First-principles data

PdPtRb₄Se₄ (space group #12) was studied in r2SCAN, where its static dielectric constant equals 8.8.

S₃Sn₂Sr (space group #164) was studied in r2SCAN, where its density equals 4.497 g/cm³, its mean distance to the nearest neighbour equals 2.950 Å, its lattice constant a equals 4.187 Å, its lattice constant c equals 10.24 Å and its mean distance from the Sr site to its 6 nearest neighbours equals 2.989 Å.

In the lab, ZnTe (F-43m) shows a volume of 28.08 Å³/atom (diffraction). Within TM, rock-salt ZnTe (space group Fm-3m) is found to have a volume of 22.6 Å³/atom.

Within PET-OMat-S (machine-learned potential), Fe₄MgV (space group #216) is found to have a bulk modulus of 95 GPa.